Calculated properties

LDA predicts that monoclinic ordered VSe0.5S0.5 (C2/m) has a DOS within ~0.2 eV of E_F of 0.967 states/eV per atom. PBEsol gives θ-TaN (P-6m2) (-0.5% equibiaxial strain in (0001)) a cell parameter a of 2.909 angstrom, a unit-cell parameter c of 2.876 angstrom, a density of 15.36 g/cm3, a mean nearest-neighbour (NN) spacing of 2.211 angstrom, a shortest N nearest-neighbour distance of 2.211 angstrom and a maximum first-shell bond length around nitrogen of 2.211 angstrom. In the lab, TaN (WC type, P-6m2) shows a = 2.933, c = 2.864 Å (formed under pressure). In the lab, unstrained TaN (hexagonal) shows a density of 13.7 g/cm³ (298 K). PBE predicts that trigonal PbSi2C2Sn (P3m1) (lattice fixed to that of GeSi2C2Sn) has a DOS within ~0.4 eV of E_F of 0.299 states/eV per atom. PBEsol predicts that orthorhombic Pd3Nb2Se8 (Pbam) (+1% equibiaxial strain in (001)) has an atomic volume of 22.6 Å^3/atom. r²SCAN gives orthorhombic Ta3Al5 (Pmmm) (+2.4% equibiaxial strain in (010)) a maximum first-shell bond length around aluminum of 3.006 angstrom and an out-of-plane strain normal to (010) of -2.318 %. PBEsol gives monoclinic ordered Ta0.5Nb0.5Si2 (P2) a DOS within ~0.4 eV of E_F of 0.306 states/eV per atom. MACE-MPA-0+D3(BJ) (machine-learned potential) gives monoclinic La3Sc2N5 (C2/m) (+1.5% equibiaxial strain in (001)) a strain-induced change in total energy of 5.576 meV per atom and a mean in-plane stress (negative in compression) of 3.788 GPa. WC predicts that monoclinic BiSbS3 (C2) has a directional harmonic mean hole mass ⟨1/m_h*⟩⁻¹ of 0.534 m_0. LDA gives BaCaTi2O6 (Pm) a heat of formation of -3.52 eV/atom. PBEsol gives cubic perovskite LaCoO3 (remark: doubtful) a highest spin moment of any atom of 1.387 μ_B. r²SCAN predicts that cubic Cs2SnI6 (Fm-3m) (remark: without LO-TO splitting) has a maximum zone-center phonon frequency (no LO-TO splitting) of 158 cm^-1. PET-OMAD-S (machine-learned potential) gives tetragonal KCuO (I4/mmm) an atomic volume of 19.3 Å^3/atom. In experiments on KCuO (I4/mmm), the volume is 19.82 Å³/atom (diffraction). PBE gives EuMnO2 (R-3m) (+1% biaxial strain in the (0001) plane) (remark: not the ground state) a net magnetic moment μ of 2.87 μB/atom. PBE predicts that a sheet of FeTe (remark: without LO-TO splitting) has a maximum zone-center phonon frequency (no LO-TO splitting) of 275 cm^-1. PBE predicts that AuTe2Cl (Cmcm) (+0.5% uniaxial strain along [100]) (remark: doubtful) has a DOS within ~0.2 eV of E_F of 0.105 states/eV per atom. r²SCAN predicts that orthorhombic Zr3GeO8 (Pmmm) (uniaxial strain ∥ [010]: +1%) has an atomic volume of 12.2 Å^3/atom. Experimentally, unstrained Zr3GeO8 (I-42m) has a volume of 10.91 Å³/atom (diffraction). HSE06@PBE predicts that a sheet of ordered In0.5Ga0.5Te has a calculated band gap of 1.80 eV. MACE-MPA-0 (machine-learned potential) gives defect chalcopyrite HgAl2Se4 (+3% equibiaxial strain in (110)) a strain-induced change in total energy of 11.03 meV per atom and a mean in-plane stress (negative in compression) of 2.142 GPa. PBE predicts that orthorhombic Sc2InAlN4 (Cmmm) (uniaxial strain ∥ [100]: +2%) has a maximum first-shell bond length around indium of 2.385 angstrom and a mean transverse normal strain of -0.411 %. MACE-MPA-0 (machine-learned potential) gives trigonal BiInGa2O6 (P-3m1) a heat of formation of -1.73 eV/atom. PBE predicts that rhombohedral ordered CoGe0.625Si0.375 (R3) has an atomic volume of 11.9 Å^3/atom. rVV10 predicts that hexagonal NbSnS4 (P-6m2) has an atomic volume of 21.5 Å^3/atom. r²SCAN gives monoclinic Mg3Zn3Al4N8 (C2) (uniaxially strained by +3% along [010], zero transverse strain) (remark: doubtful) a directional harmonic mean hole mass ⟨1/m_h*⟩⁻¹ of 1.199 m_0. r²SCAN predicts that FePdCo2 (I4/mmm) (+2.4% biaxial strain in the (001) plane, other dimensions held) has a mean nearest-neighbour (NN) spacing of 2.624 angstrom, a shortest Fe nearest-neighbour distance of 2.624 angstrom and a maximum first-shell bond length around iron of 2.651 angstrom.